Calculated properties

With r2SCAN+D3(BJ), we obtain for the magnesium indium hafnium oxide MgIn2HfO6 in R3 a calculated band gap of 3.29 eV. Calculations on BaAl2SiSe6 in P1 with GW (G0W0@HSE06) yield a calculated band gap of 3.98 eV. Calculations on Cd2HgS2Te in P3m1 with HSE yield a calculated band gap of 0.31 eV. With HISS, we obtain for ordered GaP0.6Sb0.4 in Imm2 a calculated band gap of 1.21 eV. Calculations on γ-germanium(IV) nitride (+1.5% axial strain in the [111] direction) with HSE yield a calculated band gap of 3.28 eV. As measured, MgGeO3 (Pbca) has an optical gap of 5.68 eV (polycrystal, 295 K, diffuse reflectance). With PBE0-1/3, we obtain for post-perovskite magnesium metagermanate a calculated band gap of 6.31 eV. Calculations on Au2HgGeTe4 in I-42m (+1% strain along the [100] axis, no transverse cell relaxation) with OFR2 yield a calculated band gap of 0.00 eV. Calculations on ordered Sc0.6Al0.4N in R-3m ((0001) plane strained biaxially by +3%) with evGW0@r2SCAN yield a calculated band gap of 1.76 eV.